ordered W0.5Mo0.5O2 (#187), under uniaxial strain of +1% in the [1-100] direction | PBE+D3(BJ) | lattice constant a 2.835 Å | lattice parameter c 9.991 Å | density ρ 8.262 g/cc | average nearest-neighbor distance ⟨dNN⟩ 2.038 Å | shortest O–neighbor distance in the first coordination shell 2.033 Å | distance from O to its farthest first-shell neighbor 2.053 Å
C3 Co17 La2 (#166) | PBE | lattice constant a 8.715 Å | lattice parameter c 12.17 Å
O2 Sn1 Zn1 (#99), at 1.5 GPa | r²SCAN+rVV10 | lattice constant a 3.803 Å | lattice parameter c 4.356 Å | density ρ 5.695 g/cc | average nearest-neighbor distance ⟨dNN⟩ 2.040 Å | shortest O–neighbor distance in the first coordination shell 1.991 Å | distance from O to its farthest first-shell neighbor 2.189 Å
ordered Pt2Ge0.5Si0.5 (#12), at 3 GPa | PBEsol | lattice constant a 7.226 Å | cell parameter along the b axis 3.916 Å | lattice parameter c 7.249 Å | density ρ 15.59 g/cc | average nearest-neighbor distance ⟨dNN⟩ 2.447 Å | shortest Si–neighbor distance in the first coordination shell 2.433 Å
CdZnTe2 (P3m1) | PBEsol | lattice constant a 4.421 Å | lattice parameter c 7.325 Å | density ρ 5.798 g/cc | average nearest-neighbor distance ⟨dNN⟩ 2.679 Å
In1 N7 Sc3 Y3 (#160), (0001) biaxial strain, ε = +1.5% | PBEsol | lattice constant a 3.362 Å | lattice parameter c 55.67 Å | density ρ 5.616 g/cc | average nearest-neighbor distance ⟨dNN⟩ 2.341 Å | shortest In–neighbor distance in the first coordination shell 2.353 Å | distance from In to its farthest first-shell neighbor 2.355 Å
Mo1 Se1 Te3 W1 (#156), at 1 GPa | rev-vdW-DF2 | lattice constant a 3.462 Å | lattice parameter c 13.60 Å | density ρ 8.722 g/cc | average nearest-neighbor distance ⟨dNN⟩ 2.670 Å | shortest Se–neighbor distance in the first coordination shell 2.563 Å | distance from Se to its farthest first-shell neighbor 2.563 Å
Al3 C4 Zr2 (#194), (11-20) biaxial strain, ε = +2% | PBE | lattice constant a 3.401 Å | lattice parameter c 22.73 Å | density ρ 4.610 g/cc | average nearest-neighbor distance ⟨dNN⟩ 2.132 Å | shortest Zr–neighbor distance in the first coordination shell 2.346 Å | distance from Zr to its farthest first-shell neighbor 2.550 Å; vs experiment: Al3 C4 Zr2 (P63/mmc): a = 3.34 Å (film, in-plane X-ray diffraction); unstrained Al3 C4 Zr2 (P63mc): density 4.73 g/cm³ (ceramic)
Ta3NbSe16I2 (F222), -2% uniaxial strain along [001] | PBEsol | lattice constant a 12.78 Å | cell parameter along the b axis 13.38 Å | lattice parameter c 13.11 Å | density ρ 6.381 g/cc | average nearest-neighbor distance ⟨dNN⟩ 2.520 Å | shortest Ta–neighbor distance in the first coordination shell 2.584 Å
Ba2 Cl1 F2 I1 (#99), under uniaxial strain of -1% in the [110] direction | PBEsol | lattice constant a 4.385 Å | lattice parameter c 8.139 Å | density ρ 5.040 g/cc | average nearest-neighbor distance ⟨dNN⟩ 2.859 Å | shortest I–neighbor distance in the first coordination shell 3.515 Å | distance from I to its farthest first-shell neighbor 4.585 Å
ZrP2S6 (Fdd2), -2.4% biaxial strain in the (100) plane | PBEsol | lattice constant a 8.113 Å | cell parameter along the b axis 11.25 Å | lattice parameter c 21.32 Å | density ρ 2.359 g/cc | average nearest-neighbor distance ⟨dNN⟩ 2.081 Å | shortest Zr–neighbor distance in the first coordination shell 2.537 Å
ordered Fe2Si0.25Ge0.75 (#187), at 2.5 GPa | PBEsol | lattice constant a 4.016 Å | lattice parameter c 9.731 Å | density ρ 8.462 g/cc | average nearest-neighbor distance ⟨dNN⟩ 2.348 Å | average first-shell bond length around the Fe site 2.553 Å